Simulation summary

1. CaUPt2Ge2 (Pmn21): r²SCAN formation energy -0.9 eV per atom
2. rhombohedral Ca2Cu15Zn2 (R-3m, #166): r²SCAN density 7.40 g/cm³, energy above competing phases 17 meV/atom, cohesive energy 3.54 eV/atom, states at Fermi level 0.36 per eV per atom
3. orthorhombic calcium titanium oxide: r²SCAN lattice thermal conductivity along a at 300 K by the Boltzmann equation in r2SCAN 3.38 W/(m K), lattice thermal conductivity along b at 300 K by the Boltzmann equation in r2SCAN 3.02 W/(m K), lattice thermal conductivity along c at 300 K by the Boltzmann equation in r2SCAN 3.06 W/(m K), free path beyond which half of the heat is carried at 300 K by the Boltzmann equation in r2SCAN 1.5 nm, mean lattice thermal conductivity with one isotope of each element at 300 K by the Boltzmann equation in r2SCAN 3.18 W/(m K), share of the heat-carrying phonons' scattering that is by four-phonon collisions at 300 K by the Boltzmann equation in r2SCAN 20.3 %; vs experiment: thermal conductivity = 0.0473 W/(cm K) (317.8 K), thermal conductivity = 0.0439 W/(cm K) (335.2 K)
4. rhombohedral LaAlO3 (R-3c), temperature: 300: HSE06 lattice thermal conductivity in its best direction at 300 K by the Boltzmann equation in HSE06 10.72 W/(m K), mean lattice thermal conductivity with one isotope of each element at 300 K by the Boltzmann equation in HSE06 8.96 W/(m K), share of the heat-carrying phonons' scattering that is by four-phonon collisions at 300 K by the Boltzmann equation in HSE06 10.0 %, free path beyond which half of the heat is carried at 300 K by the Boltzmann equation in HSE06 3.8 nm, lattice thermal conductivity along a at 300 K by the Boltzmann equation in HSE06 8.07 W/(m K), lattice thermal conductivity along b at 300 K by the Boltzmann equation in HSE06 8.07 W/(m K); vs experiment: thermal conductivity = 11.5 W/(m K) (295 K, dc heated bar)
5. monoclinic Bi4Sb3Te (Pm, #6): r2SCAN, from the optical spectrum plasma energy of the free electrons 5.63 eV
6. RhAu7 (Fm-3m): r²SCAN calculated band gap 0.0 eV
7. orthorhombic AsGaMg2N4 (Pmn21, #31), (010) slab: r²SCAN ionization energy 4.7 eV
8. tetragonal Ba4LaO5 (I4, #79): r²SCAN formation energy -2.8 eV per atom
9. tetragonal BeHg4S5 (I-4, #82): r²SCAN shear modulus 21 GPa, Young's modulus 56 GPa
10. tetragonal CoCuSn2Zr2 (I-42d, #122): r²SCAN formation energy -0.5 eV per atom
11. monoclinic Bi2Te3 (bismuth(III) telluride) (C2/m, #12): r2SCAN+rVV10 density 7.67 g/cm³, energy above competing phases 66 meV/atom, cohesive energy 2.72 eV/atom; vs experiment: Bi2Te3 (R-3m): density = 7.73 g/cm³ (298 K), cohesive energy = 2.34 eV per atom (heats of formation)
12. tetragonal In3SbSe2 (I4/mmm, #139), (110) slab: r2SCAN+rVV10 work function 4.2 eV
13. eta-OPd2Zr4: PBEsol magnetic moment 0.0 μB per atom
14. orthorhombic Ba2Cu2LaNbO8 (Ima2, #46): r2SCAN+U magnetic moment 0.0 μB per atom
15. Ca2Co4Ge3P (P4mm): r²SCAN (remark: the magnetic order is undecided) magnetic moment 0.1 μB per atom
16. scheelite strontium tungstate (I41/a, #88): G0W0 with spin-orbit coupling calculated band gap 7.0 eV
17. orthorhombic Cs2Te2 (Pbam, #55), (010) slab: r²SCAN ionization energy 2.9 eV
18. orthorhombic CMoNb (Fdd2, #43), (110) slab: r²SCAN surface energy 2.9 J/m²
19. FeB-type manganese monoboride: r2SCAN+DMFT at 600 K with a fixed double counting resistivity's change with a tenth of the assumed scattering rate 14 %, electrons' thermal conductivity at 600 K by DMFT 14.62 W/(m K)
20. hexagonal CInV2 (P63/mmc, #194): r²SCAN phonon-limited resistivity at 300 K along the best direction 23.63 μΩ cm
21. tetragonal Ba2NiO4 (I4/mmm, #139): Meep, on r2SCAN contrast of the mask's dense lines 100 %, mask's difference in best focus between two pitches 14.9 nm
22. orthorhombic Ag2GeHgS2Se2 (Pmn21, #31): HSE06 formation energy -0.3 eV per atom
23. tetragonal Al2PSb (I-42d, #122): Boltzmann equation in r2SCAN+rVV10 share of the lattice thermal conductivity that is tunnelling between modes at 300 K by the Boltzmann equation in r2SCAN 0.45 %, ratio of the best direction's lattice thermal conductivity to the worst's at 300 K by the Boltzmann equation in r2SCAN 1.08, lattice thermal conductivity in its worst direction at 300 K by the Boltzmann equation in r2SCAN 30.23 W/(m K), mean width of the phonons, as a share of their frequency, at 300 K by the Boltzmann equation in r2SCAN 0.41 %, mean lattice thermal conductivity at 300 K by the Boltzmann equation in r2SCAN 31.93 W/(m K)
24. cubic FeGeV6 (Pm-3, #200): r²SCAN formation energy -0.2 eV per atom